Simulation summary

| formula | space group | case | functional | result | experimental value |
|---|---|---|---|---|---|
| Cr₂O₅Ti | Cmcm | - | HSE06 | calculated energy gap 2.98 eV | - |
| GeAs2Te4 | R-3m | no spin | r2SCAN+rVV10 | elastic shear modulus 28.2 GPa; tensile modulus 68.5 GPa | - |
| beta-tellurium(I) iodide | - | - | rev-vdW-DF2 | interchain binding energy 265 meV/Å; ΔE (isolated chain − lowest-energy solid) 265 meV/Å | - |
| CrGa4 | Im-3m | - | r2SCAN | min ω_opt(Γ) 75 cm-1; frequency of the highest optical mode at q = 0 neglecting LO–TO splitting 341 cm-1 | - |
| CaMg4Pd2 | P42/mnm | - | r2SCAN | density 3.95 g/cm³; decomposition energy ΔE_d (compound minus competing phases) 29 meV per atom; crystal binding energy relative to isolated atoms 2.92 eV atom⁻¹; DOS at the Fermi level 0.43 per eV per atom | - |
| cubic AsCa₃N | - | - | r2SCAN | atomic volume 21.3 Å3/atom | AsCa3N (Pnma): volume = 21.59 Å³/atom (diffraction) |
| In₂N₄SiZn | I4̄2m | - | HSE06 | calculated minimum direct band gap 2.29 eV; calculated E_g (with SOC) 2.11 eV | - |
| Ba₂Bi₂O₅ | P2₁/c | - | r2SCAN | calculated energy gap 2.33 eV | - |
| BaGe7P12 | R-3 | - | r2SCAN | elastic shear modulus 38 GPa; tensile modulus 90 GPa | - |
| (211)-oriented BeGeP₂ surface | I4̄2d | - | r2SCAN | surface energy σ 1.22 J m⁻² | - |
| Ge₄Ni₇ | Imm2 | - | r2SCAN | E_form -0.24 eV atom⁻¹ | - |
| pyrochlore lanthanum hafnium oxide | Fd3̄m | - | G0W0 from r2SCAN | calculated difference between the direct and fundamental G0W0 band gaps without excitonic effects 0.00 eV | - |
| MoSi2-type Al₂Fe | - | spin-restricted | r2SCAN | atomic volume 12.4 Å3/atom | - |
| YTa3N6 | Ia-3 | double counting: following, bands: r2scan, kelvin: 600 | r2SCAN+DMFT at 600 K | magnetic-ion contribution to the states at the poorer edge of the DMFT gap (0 if there is no gap or a wide band sets it) 0.00 % | - |
| NaYO2 | C2/c | - | HSE06 | calculated minimum direct band gap 5.99 eV | - |
| F₆Mg₂V | P4₂/mnm | - | r2SCAN+U | calculated minimum direct band gap 2.87 eV | - |
| Heusler GeLiNi₂ | - | - | r2SCAN | E_form -0.33 eV atom⁻¹ | - |
| FeGeNb | P6̄2m | - | r2SCAN | K_0 173 GPa | - |
| LiPSr | P6₃/mmc | - | derived from diffusion Monte Carlo on cohesion (with LDA's fixed nodes) and from the RPA on formation and cohesion (on r2SCAN's orbitals) | RPA underestimate of E_coh 0.14 eV atom⁻¹ | - |
| CaRuO4 | P-1 | - | r2SCAN | net spin moment 0.00 μ_B/atom | - |
| O₂RbSc | P6₃/mmc | - | r2SCAN | calculated energy gap 4.01 eV | - |
| (110)-oriented AlCuFe surface | P4/nmm | - | r2SCAN | work function 4.78 eV | - |
| Ga₆Pt₇Sc₄ | Im3̄m | - | the RPA on a reaction (on r2SCAN's orbitals) | RPA energy release (−ΔE) for the N₂ uptake reaction 3.98 eV per molecule | - |
| Ca3Ni7B2 | P63/mmc | - | r2SCAN | K_0 114 GPa | - |
| YO(OH) | P21/m | - | r2SCAN | elastic shear modulus 60 GPa; tensile modulus 154 GPa | - |
| Li₄Ni₃O₁₆Sb₂Ti₃ | C2/m | - | r2SCAN+U | elastic shear modulus 65 GPa; tensile modulus 165 GPa | - |
| HfS₅SeZr | Pm | - | r2SCAN | position of the strongest Raman peak above 50 cm⁻¹ 419 cm-1; dS/dΩ of the strongest Raman line with ω > 50 cm⁻¹ 9024.4 10⁻⁹ per cm and steradian; combined scattering efficiency of all Raman peaks above 50 cm⁻¹ (longitudinal optical phonons omitted) 17803.0 10⁻⁹ per cm and steradian; area fraction of the strongest peak in the Raman spectrum 51 %; frequency of the highest optical mode at q = 0 neglecting LO–TO splitting 534 cm-1 | - |
| (112)-oriented BaPt₃Si surface | P4mm | - | r2SCAN | surface energy σ 1.09 J m⁻² | - |
| Ca3SbN | Pm-3m | - | AFQMC on cohesion (with the RPA's size correction) | atomisation energy per atom calculated with AFQMC 3.821 eV atom⁻¹; relative correlation contribution to the cohesive energy 43 % | - |
| (100)-oriented GeHgNa₂Se₄ surface | I4̄2m | - | r2SCAN | surface energy σ 0.19 J m⁻² | - |
| (114)-oriented Co₃In₂Sn₂ surface | Immm | - | r2SCAN | surface energy σ 0.92 J m⁻² | - |
| LaNiN | P42/mmc | - | PBEsol+DMFT at 600 K with a fixed double counting, paramagnetic | charge gap of the paramagnetic DMFT solution 0.0 eV; DFT+DMFT mass enhancement factor 1.29; Sommerfeld coefficient γ per formula unit from DMFT 2.9 mJ/(mol K²); largest equal-time local moment ⟨m_z²⟩^(1/2) from dynamical mean-field theory (DMFT) 1.05 μB; largest dynamically screened local magnetic moment along a single axis in the paramagnetic phase (DMFT) 0.08 μB | - |